DFT results

4H-SiC (P63mc); GFN1-xTB (tight binding) (remark: without LO-TO splitting); highest phonon wavenumber at q = 0 (without LO–TO splitting): 759 cm⁻¹; vs measured: SiC (3-layer polytype, F-43m): highest zone-centre phonon = 795 cm⁻¹ (Raman)
rutile VO2 (P42/mnm); PET-OMat-S (machine-learned potential) (remark: doubtful: it relaxed to a cell whose proportions differ from the given one's by over 8%; without LO-TO splitting); highest phonon wavenumber at q = 0 (without LO–TO splitting): 767 cm⁻¹; vs measured: VO2 (low-temperature phase, P21/c): highest zone-centre phonon = 710 cm⁻¹ (infrared-active, E perpendicular to a_m, infrared spectroscopy)
ordered Si0.25Ge0.75C (P-43m); PBEsol (remark: without LO-TO splitting); highest phonon wavenumber at q = 0 (without LO–TO splitting): 776 cm⁻¹
Ge3Si3N8 (P-6); PET-OMat-S+D3(BJ) (machine-learned potential) (remark: without LO-TO splitting); highest phonon wavenumber at q = 0 (without LO–TO splitting): 979 cm⁻¹